Calculated properties

compound & symmetry & case & measured & functional & result \\
\hline
intermetallic V$_{4}$Au & I4/m, No. 87 & keeping the Ta$_{4}$Au lattice & - & HSE06 hybrid DFT & lowest Γ-point phonon frequency excluding acoustic modes (imaginary reported as negative) -215.0 cm^-1 \\
calcium hafnium vanadium antimonide (Ca$_{2}$HfVSb$_{4}$) & P2/m, No. 10 & keeping the Ca$_{2}$HfZrSb$_{4}$ lattice & - & MACE-MPA-0 (machine-learned potential) & lowest Γ-point phonon frequency excluding acoustic modes (imaginary reported as negative) -25.80 cm^-1 \\
ordered Rb$_{0.8}$K$_{0.2}$H & R$\bar{3}$m, No. 166 & under biaxial strain of -2% in the (0001) plane & - & r2SCAN meta-GGA & lowest Γ-point phonon frequency excluding acoustic modes (imaginary reported as negative) 34.53 cm^-1; average ε$_{∞}$ 2.656; zero-frequency electronic refractive index (directional average) 1.630; birefringence n$_{∥}$ − n$_{⊥}$ relative to the optic axis 0.003 \\
intermetallic Ti$_{3}$Mo$_{2}$ & R$\bar{3}$m, No. 166 & under biaxial strain of +1% in the (0001) plane & - & HISS & lowest Γ-point phonon frequency excluding acoustic modes (imaginary reported as negative) 123.7 cm^-1 \\
BeCu$_{2}$BrCl$_{3}$ & Cm, No. 8 & under biaxial strain of -1.6% in the (010) plane & - & HSE06 hybrid DFT & lowest Γ-point phonon frequency excluding acoustic modes (imaginary reported as negative) 51.51 cm^-1 \\
ordered Cd$_{0.6}$Hg$_{0.4}$Se & R3m, No. 160 & - & - & DFT (PBEsol) & lowest Γ-point phonon frequency excluding acoustic modes (imaginary reported as negative) 18.16 cm^-1 \\
zinc-blende ZnO & - & uniaxially strained by +1.2% along [001] & - & HSE06 hybrid DFT & lowest Γ-point phonon frequency excluding acoustic modes (imaginary reported as negative) 383.2 cm^-1 \\
ordered Mg$_{0.5}$Zn$_{0.5}$Te & Pmc2$_{1}$, No. 26 & - & - & r2SCAN meta-GGA & lowest Γ-point phonon frequency excluding acoustic modes (imaginary reported as negative) 39.72 cm^-1; average ε$_{∞}$ 6.168; zero-frequency electronic refractive index (directional average) 2.483 \\
Pb$_{2}$ZnSSe$_{2}$ & Imm2, No. 44 & - & - & MACE-MPA-0 (machine-learned potential) & lowest Γ-point phonon frequency excluding acoustic modes (imaginary reported as negative) 32.05 cm^-1 \\
tantalum(IV) sulfide & R$\bar{3}$m, No. 166 & uniaxially strained by -1.6% along [1$\bar{1}$00] & - & DFT-LDA & lowest Γ-point phonon frequency excluding acoustic modes (imaginary reported as negative) 224.2 cm^-1 \\
Au$_{4}$BC & P4/mmm, No. 123 & - & - & PET-OMat-S (machine-learned potential) & lowest Γ-point phonon frequency excluding acoustic modes (imaginary reported as negative) -218.2 cm^-1 \\
aluminum lead bromide (Al$_{2}$PbBr$_{6}$) & R3, No. 146 & keeping the Ga$_{2}$PbBr$_{6}$ lattice & - & PET-OMat-S+D3(BJ) (machine-learned potential) & lowest Γ-point phonon frequency excluding acoustic modes (imaginary reported as negative) 25.90 cm^-1 \\
lithium nickel oxide (Li$_{2}$NiO$_{2}$) & R$\bar{3}$m, No. 166 & - & - & r2SCAN meta-GGA & lowest Γ-point phonon frequency excluding acoustic modes (imaginary reported as negative) 222.4 cm^-1 \\
intermetallic ZrAgAl & P$\bar{6}$m2, No. 187 & - & - & PET-OMAD-S (machine-learned potential) & lowest Γ-point phonon frequency excluding acoustic modes (imaginary reported as negative) 99.69 cm^-1 \\
Mo2Al3 & Fdd2 & - & - & DFT (PBEsol) & lowest Γ-point phonon frequency excluding acoustic modes (imaginary reported as negative) 56.59 cm^-1; electron-phonon coupling constant λ 0.686; electron mean free path (EMFP) at 300 K 1.871 nm \\
GaAl2B2N5 & Imm2 & - & - & r2SCAN meta-GGA & lowest Γ-point phonon frequency excluding acoustic modes (imaginary reported as negative) 183.3 cm^-1; average κ$_{L}$ at 300 K 45.33 W/(m·K); κ$_{l}$,avg (300 K, no isotope scattering) 47.05 W/(m·K) \\
Ga$_{2}$NAs & P$\bar{4}$m2, No. 115 & - & - & optPBE-vdW & lowest Γ-point phonon frequency excluding acoustic modes (imaginary reported as negative) 61.28 cm^-1 \\
Ba$_{2}$Ag$_{2}$S$_{2}$Se & C2/m, No. 12 & under biaxial strain of +3% in the (001) plane & - & HSE06 hybrid DFT & lowest Γ-point phonon frequency excluding acoustic modes (imaginary reported as negative) 38.64 cm^-1 \\
beryllium zinc selenide (BeZn$_{2}$Se$_{3}$) & P3m1, No. 156 & at 1 GPa & BeZn2Se3 (alloy, F-43m) at ambient pressure: refractive index 2.4187 (ellipsometry in the visible) & PBEsol+U+D3(BJ)-ATM & lowest Γ-point phonon frequency excluding acoustic modes (imaginary reported as negative) 46.98 cm^-1; average ε$_{∞}$ 6.707; zero-frequency electronic refractive index (directional average) 2.590; birefringence n$_{∥}$ − n$_{⊥}$ relative to the optic axis 0.026 \\
Ge$_{3}$Sn$_{6}$C & R3m, No. 160 & at 1.5 GPa & - & PET-OMAD-S (machine-learned potential) & lowest Γ-point phonon frequency excluding acoustic modes (imaginary reported as negative) 24.33 cm^-1 \\
SbB$_{3}$P$_{2}$As$_{2}$ & P3m1, No. 156 & keeping the AlB$_{3}$P$_{2}$As$_{2}$ lattice & - & GFN1-xTB (tight binding) & lowest Γ-point phonon frequency excluding acoustic modes (imaginary reported as negative) -80.09 cm^-1 \\
lutetium iridium fluoride (LuIrF$_{6}$) & R$\bar{3}$, No. 148 & - & - & r2SCAN meta-GGA & lowest Γ-point phonon frequency excluding acoustic modes (imaginary reported as negative) 117.7 cm^-1 \\
tetradymite-type Bi2Te2Se & R-3m & -3% uniaxial strain along [1-100] & - & rVV10 & lowest Γ-point phonon frequency excluding acoustic modes (imaginary reported as negative) 36.38 cm^-1 \\
BaCaPF & P4/nmm, No. 129 & - & - & BEEF-vdW & lowest Γ-point phonon frequency excluding acoustic modes (imaginary reported as negative) 32.37 cm^-1 \\